Simulation summary

r2SCAN+U gives nickel orthotitanate (Cmmm) a calculated minimum direct band gap of 3.28 eV.
r2SCAN+rVV10 predicts that YMn4Ni2Ge2 (I4/mmm) has a mean atomic volume of 15.6 Å³/atom.
PBE predicts that LiHoPtSn (F-43m) (remark: 4f moments left out) has a net magnetic moment μ of 0.00 μB per atom.
r2SCAN gives Na2NiPdF6 (R3) a highest magnetic moment on any atom of 1.65 μB and a magnetization of 0.00 T.
HSE06 gives AgBiSBr2 (Cmcm) a calculated electronic band gap of 1.32 eV.
a study of an altermagnet's splitting in HSE06 (with r2SCAN+U's k-mesh correction) predicts that Sr2V3O8(OH) (P21/m) (remark: from a coarse k-mesh) has a HSE06 mean altermagnetic band splitting of 0.003 eV.
r2SCAN gives BeMn₂S₄ (Fd3̄m) a highest magnetic moment on any atom of 3.80 μB, a magnetization of 0.79 T, a magnitude of the spin polarisation P at the Fermi energy of 100 % and an E(lowest non-FM order) − E(FM) of 11 meV per magnetic atom.
r2SCAN+rVV10 gives the (100) NaCl-type thorium monoantimonide surface an E_surf of 0.83 J/m2.
PBE predicts that Fe₂O (Pn3̄m) has a highest magnetic moment on any atom of 2.66 μB, a magnetization of 1.79 T, a magnitude of the spin polarisation P at the Fermi energy of 74 % and an E(lowest non-FM order) − E(FM) of 133.1 meV per magnetic atom.
r2SCAN+U predicts that CoFe2F6 (C2/m) has an E_form of -2.43 eV atom⁻¹.
r2SCAN gives CsNbF3 (Pm-3m) a highest magnetic moment on any atom of 1.56 μB, a magnetization of 0.00 T and an E(lowest non-FM order) − E(FM) of -99 meV per magnetic atom.
r2SCAN gives Ac₂Cu₂O₅ (Pmmm) a mean atomic volume of 13.6 Å³/atom.
r2SCAN predicts that Na₃PdH₇ (R3̄m) has a density ρ of 2.48 g/cm^3.
r2SCAN predicts that hexagonal Mn5Si3 (P63/mcm) has a mean atomic volume of 12.7 Å³/atom. When it is measured, the volume is 12.38 Å³/atom (diffraction).
diffusion Monte Carlo on cohesion (with LDA's fixed nodes) gives magnesium selenite (Pnma) an atomisation energy per atom calculated with diffusion QMC of 4.16 eV atom⁻¹.
r2SCAN gives HfAuAl (P6₃mc) a net magnetic moment μ of 0.00 μB per atom.
r2SCAN predicts that Ca₃Ga₂P₄ (Pnnm) has an electronic part of the relative permittivity at the r²SCAN level of 8.83.
r2SCAN predicts that VCrPtGa (F4̄3m) has a net magnetic moment μ of 0.03 μB per atom.
r2SCAN+rVV10 predicts that ordered CuI₀.₅Br₀.₅ (I4̄2d) has a net magnetic moment μ of 0.00 μB per atom.
r2SCAN+U gives NaCr₂F₆ (P2₁) an E_form of -2.92 eV atom⁻¹.
r2SCAN gives Co5Pt (P4/mmm) an E_form of -0.03 eV atom⁻¹.
PBE predicts that 3R-copper indium oxide has a net magnetic moment μ of 0.00 μB per atom.
r2SCAN+U fit to orders gives Fe₃CrO₆ (Cmc2₁) (transition: Curie) a Curie-Weiss temperature from energy mapping of -1072 K.
r2SCAN gives Sm2Mo2O7 (Fd-3m) (remark: 4f moments left out) a net magnetic moment μ of 0.36 μB per atom.